First-principles data

compound & space group & theory & theoretical band gap [eV] & experiment \\
\hline
tetragonal SiS2 & - & HSE06 & 3.88 & - \\
Hf3GeO8 & I-42m & HSE06 & 6.39 & - \\
InAsO4 & I-4 & HSE06 & 4.72 & - \\
SrMgGe2O6 & C2/c & r2SCAN & 4.10 & - \\
AuInS2 & R-3m & r2SCAN & 1.22 & - \\
Cs2Te2 & Pbam & HSE06 & 1.83 & - \\
chalcopyrite NaPN2 & - & HSE06 & 6.17 & - \\
Tl4BeO2F2 & C2 & DD-r²SCANH with spin-orbit coupling & 2.26 & - \\
KBr3 & Pnnm & DD-r²SCANH with spin-orbit coupling & 4.28 & - \\
Hg2SbF7 & Cmcm & HSE06 & 3.75 & - \\
PbLa2S4 (lead lanthanum sulfide) & Cc & HSE06 with spin-orbit coupling & 2.24 & - \\
TaSbO4 & C2/c & HSE06 & 3.44 & TaSbO4 (Pna21): band gap = 3.7 eV (powder, diffuse reflectance) \\
K2NbO3(OH) & Cc & HSE06 & 3.37 & - \\
ScNbTc4 intermetallic & F-43m & r2SCAN & 0.00 & - \\
Li2ZnW2N4 & P3m1 & HSE06 & 0.58 & - \\
AcCuSnSe3 & Cmcm & r²SCAN+rVV10 & 1.03 & - \\
CdCrO4 & I41/amd & HSE06 & 3.54 & - \\
TlBiS2 (thallium bismuth sulfide) & R-3m & r2SCAN & 0.72 & band gap = 0.4 eV \\
Yb2Bi intermetallic & P63/mmc & r2SCAN & 0.00 & - \\
LaAcO2Te & Cmcm & DD-r²SCANH with spin-orbit coupling & 3.22 & - \\
CuGaSnS4 (copper gallium tin sulfide) & I-4 & DD-r²SCANH with spin-orbit coupling & 2.22 & - \\
KAsSe2 & Ama2 & r²SCAN+rVV10 & 1.99 & - \\
CsPdPSe4 & I4/mcm & HSE06 & 2.28 & - \\
ScRhH (scandium rhodium hydride) & Pmma & r2SCAN & 0.00 & - \\